Calculated properties

crystal & space group & case & method & result & observed \\
\hline
hexagonal lithium iodate & - & - & DFT-PBE & lattice constant a 5.521 Å; lattice constant c 5.279 Å; density 4.333 g/cm³; mean distance to the nearest neighbour 1.886 Å; shortest distance from I to its first shell of neighbours 1.836 Å; longest distance from I to its first shell of neighbours 1.836 Å & a = 5.48, c = 5.17 Å (E2_3), density = 4.502 g/cm³ (305 K) \\
TiVGeSi3 & C2 & -1.2% uniaxial strain along [100] & DFT-PBE & lattice constant a 4.702 Å; lattice constant b 8.252 Å; lattice constant c 4.878 Å; density 5.117 g/cm³; mean distance to the nearest neighbour 2.525 Å; shortest distance from Ti to its first shell of neighbours 2.539 Å & - \\
GaAl2PAs2 & P3m1, No. 156 & - & DFT-PBEsol & lattice constant a 3.961 Å; lattice constant c 9.708 Å; density 3.834 g/cm³; mean distance to the nearest neighbour 2.407 Å; shortest distance from P to its first shell of neighbours 2.363 Å; longest distance from P to its first shell of neighbours 2.402 Å & - \\
NiAs-type MnSe & P63/mmc & -2% biaxial strain in the (0001) plane & DFT-PBE & lattice constant a 3.709 Å; lattice constant c 6.239 Å; density 5.984 g/cm³; mean distance to the nearest neighbour 2.649 Å; shortest distance from Mn to its first shell of neighbours 2.649 Å; longest distance from Mn to its first shell of neighbours 2.649 Å & unstrained MnSe (NiAs type, P63/mmc): a = 3.87, c = 6.3 Å (powder, 4.2 K, neutron diffraction); unstrained MnSe (cubic, Fm-3m): density = 5.35 g/cm³ \\
C (carbon) & Fd-3m, No. 227 & under an applied pressure of 9 GPa & DFT-r2SCAN & lattice constant a 3.540 Å; density 3.595 g/cm³; mean distance to the nearest neighbour 1.533 Å; shortest distance from C to its first shell of neighbours 1.533 Å; longest distance from C to its first shell of neighbours 1.533 Å; change in volume -1.913 % & C (diamond, Fd-3m): a = 3.567 Å (298 K, recovered after high-pressure laser heating, powder XRD); C (diamond, Fd-3m) at ambient pressure: density = 3.52 g/cm³ (300 K) \\
Nb3CN2 & P-6m2, No. 187 & - & DFT-PBE & lattice constant a 2.991 Å; lattice constant c 8.611 Å; density 7.933 g/cm³; mean distance to the nearest neighbour 2.232 Å; shortest distance from C to its first shell of neighbours 2.237 Å; longest distance from C to its first shell of neighbours 2.237 Å & - \\
SnMn3O7 & P21/m, No. 11 & - & PBE+U & lattice constant a 6.452 Å; lattice constant b 3.689 Å; lattice constant c 10.63 Å; β of the conventional cell 99.00 ° & - \\
CaZrMn2Co2 & Imm2, No. 44 & -1% (001) biaxial strain & DFT-PBEsol & lattice constant a 4.929 Å; lattice constant b 5.008 Å; lattice constant c 6.919 Å; density 6.981 g/cm³; mean distance to the nearest neighbour 2.589 Å; shortest distance from Zr to its first shell of neighbours 2.855 Å & - \\
ordered Hf0.5Zr0.5C & R-3m, No. 166 & - & DFT-PBEsol & lattice constant a 3.282 Å; lattice constant c 16.07 Å; density 9.759 g/cm³; mean distance to the nearest neighbour 2.317 Å & - \\
ordered In0.5Al0.5N & P3m1, No. 156 & [0001] axis strained uniaxially by +0.5% & DFT-PBEsol & lattice constant a 3.303 Å; lattice constant c 5.476 Å; density 5.450 g/cm³; mean distance to the nearest neighbour 1.956 Å; shortest distance from In to its first shell of neighbours 2.097 Å; longest distance from In to its first shell of neighbours 2.182 Å & - \\
TiTa4NbC6 & Cm & -3% uniaxial strain along [010] & DFT-PBE & lattice constant a 10.55 Å; lattice constant b 3.057 Å; lattice constant c 8.935 Å; density 11.91 g/cm³; mean distance to the nearest neighbour 2.198 Å; shortest distance from C to its first shell of neighbours 2.188 Å & - \\
In2GaAlO6 & P-6m2 & -2.25% biaxial strain in the (0001) plane & DFT-PBE & lattice constant a 3.254 Å; lattice constant c 12.36 Å; density 6.187 g/cm³; mean distance to the nearest neighbour 1.975 Å; shortest distance from Ga to its first shell of neighbours 1.879 Å; longest distance from Ga to its first shell of neighbours 2.022 Å & - \\
Ca3Mn2TiO8 & P1, No. 1 & - & PBE+U & lattice constant a 5.407 Å; lattice constant b 5.427 Å; lattice constant c 11.82 Å & - \\
B2 ruthenium aluminide & Pm-3m, No. 221 & - & DFT-PBE & lattice constant a 3.003 Å; density 7.849 g/cm³; mean distance to the nearest neighbour 2.601 Å; shortest distance from Ru to its first shell of neighbours 2.601 Å; longest distance from Ru to its first shell of neighbours 2.601 Å & a = 2.992 Å (diffraction), density = 7.87 g/cm³ (CsCl type (B2), theoretical density) \\
NaTlZn2F6 & Pmm2, No. 25 & - & DFT-PBEsol & lattice constant a 4.058 Å; lattice constant b 8.114 Å; lattice constant c 4.071 Å; density 5.849 g/cm³; mean distance to the nearest neighbour 2.146 Å; shortest distance from Tl to its first shell of neighbours 2.862 Å & - \\
ordered Mo0.5W0.5Se2 & P-6m2, No. 187 & under an applied pressure of 1.5 GPa & rev-vdW-DF2 & lattice constant a 3.286 Å; lattice constant c 12.78 Å; density 8.278 g/cm³; mean distance to the nearest neighbour 2.537 Å; mean distance from the W site to its 6 nearest neighbours 2.541 Å & - \\